Simulation summary

crystal & symmetry & system & functional & remark & result & observed \\
\hline
FeCo$_3$Ni$_3$ & Cm, #8 & - & MACE-MPA-0 (machine-learned potential) & - & G$_{VRH}$ 96.94 GPa; modulus of elasticity (Hill average) 249.8 GPa; ν (Hill average) 0.288; polycrystalline longitudinal sound velocity 6.101 km s⁻¹; transverse sound velocity v$_t$ of the polycrystalline aggregate 3.328 km s⁻¹; elastic Debye temperature θ$_D$ 495.7 K & - \\
NbAl3 & Pmm2 & - & WC & - & density of electronic states g(E) within roughly 0.2 eV on either side of the Fermi level 0.377 states/eV per atom; Fermi velocity averaged over the Fermi surface 3.885 10⁵ m/s; E − E(Pm$\bar{3}$m) 24.74 meV/atom & - \\
Mn$_3$Pd$_4$In & I4/mmm, #139 & - & PET-OMat-S (machine-learned potential) & not the ground state & incompressibility 123 GPa & - \\
ordered TiS$_{0.2}$Se$_{1.8}$ & P3m1, #156 & on the lattice of Hf5SSe9 & HISS+SOC & - & theoretical direct band gap 0.892 eV & - \\
Mn$_3$Sn & P6$_3$/mmc, #194 & +1.2% shear strain between [0001] and [1-100] & r2SCAN & - & magnetic moment 2.80 μB per atom & - \\
Ba$_4$Bi$_2$O & I4mm, #107 & - & PBEsol & - & ΔH$_f$ -1.52 eV/atom & - \\
Mg$_2$Cu$_3$SbO$_6$ & R$\bar{3}$c, #167 & -2.4% biaxial strain in the (10-10) plane & r2SCAN & - & strain energy E$_s$ 16.11 meV/atom; mean in-plane normal stress in the tension-positive convention -9.064 GPa & - \\
PbMg$_2$Se$_2$Te & Immm, #71 & +2.25% uniaxial strain along [001] & PBEsol & - & directionally averaged hole effective mass (harmonic mean) 0.131 m₀; strain energy E$_s$ 3.179 meV/atom; uniaxial stress σ (positive in tension) 1.795 GPa & - \\
Ca$_2$Ag$_2$Ni$_7$Au & Pm, #6 & - & r2SCAN & - & ΔH$_f$ -0.06 eV/atom & - \\
Ba3SrGe2O6 & P-3m1 & -2% biaxial strain in the (10-10) plane & PBEsol & doubtful & conduction-band effective mass 0.73 m₀ & - \\
In$_5$BP$_6$ & C2/m, #12 & at 20 GPa & PBEsol & - & volume per atom 16.0 Å³/atom & - \\
β-InSe & P6$_3$/mmc, #194 & at 1 GPa & HSE06+D3 & - & theoretical direct band gap 1.247 eV & InSe (P63/mmc): band gap 1.34 eV (as the energy of the lowest free exciton, at 17 K, by optical absorption, on a single crystal) \\
cubic GeS & Fm$\bar{3}$m, #225 & - & LDA & - & ΔH$_f$ -0.44 eV/atom & GeS (Pnma): formation enthalpy -69 kJ/mol, or -0.358 eV/atom (298 K) \\
Fr$_2$Cu$_2$Br$_3$Cl$_3$ & R$\bar{3}$m, #166 & - & r2SCAN & - & ΔH$_f$ -1.21 eV/atom & - \\
Cr2N & Pbcn & - & LDA & doubtful: it includes the strain energy of another functional's geometry & ΔH$_f$ -0.65 eV/atom & Cr2N (P-31m): formation enthalpy -114 kJ/mol, or -0.394 eV/atom (298 K) \\
ordered CdSe$_{0.8}$Te$_{0.2}$ & R3m, #160 & +0.5% biaxial strain in the (11-20) plane & HSE06 & - & (11$\bar{2}$0) out-of-plane strain -0.488 % & - \\
NbMoTi6 & P4/mmm & - & r2SCAN & - & ΔH$_f$ 0.08 eV/atom & - \\
ZnGa$_6$Al & P4/mmm, #123 & at 10 GPa & M06-SX & - & density of electronic states g(E) within roughly 0.2 eV on either side of the Fermi level 0.254 states/eV per atom & - \\
D019 Fe$_3$Ga & - & spins parallel & TM & - & density of electronic states g(E) within roughly 0.2 eV on either side of the Fermi level 0.559 states/eV per atom; spin polarization ratio near the Fermi energy -36.28 %; highest spin moment of any atom 2.257 μ_B & Fe3Ga (Fm-3m): ordered moment 1.5 μB (for Fe, 298 K, site A) \\
Mn$_3$Cr$_5$Fe$_3$Si$_5$ & R3m, #160 & -3% biaxial strain in the (0001) plane & r²SCAN+rVV10 & - & magnetic moment 0.81 μB per atom & - \\
C2H2Cl4 & P21/c & - & GW (G0W0 from r²SCAN) & - & theoretical energy gap 8.57 eV & - \\
ordered FeI$_{2.5}$Br$_{0.5}$ & Cm, #8 & on the lattice of Ir2I5Br & HSE06 & - & theoretical energy gap 1.21 eV & - \\
Cs$_2$AuBi & Cmcm, #63 & - & PBEsol & - & conduction-band effective mass 0.21 m₀ & - \\
RhCu5 & P2/m & - & optB88-vdW+SOC & - & magnetic moment 0.02 μB per atom & - \\
Hf$_4$CuNi$_3$Ge$_8$ & I$\bar{4}$2m, #121 & - & PET-OMat-S (machine-learned potential) & - & incompressibility 127 GPa & - \\
Si5S6 & C2/m & - & r2SCAN & - & volume per atom 18.1 Å³/atom & - \\
Au$_2$AgIn & I4/mmm, #139 & - & r2SCAN & - & volume per atom 18.4 Å³/atom & - \\
MnP-type RuP & - & - & PBEsol & - & volume per atom 13.2 Å³/atom & - \\
ordered Al$_{0.5}$Ga$_{0.5}$N & P$\bar{3}$m1, #164 & - & r2SCAN & - & crystallographic density D$_x$ 5.871 g/cm^3; avg. NN distance r$_{NN}$ 2.059 Å; length of lattice vector a 2.920 Å; c lattice constant 14.33 Å; mean bond length between the Al site and its 6 nearest neighbours 2.043 Å & - \\
Ba$_4$AsSe$_3$ & Pm$\bar{3}$m, #221 & - & MS2 & - & density of electronic states g(E) within roughly 0.2 eV on either side of the Fermi level 0.568 states/eV per atom & - \\
MoSn$_3$Se$_8$ & P3m1, #156 & - & HSE06 & - & theoretical energy gap 0.00 eV & - \\
Ti$_2$V$_2$SiGe & I4mm, #107 & - & PBEsol & - & theoretical energy gap 0.00 eV & - \\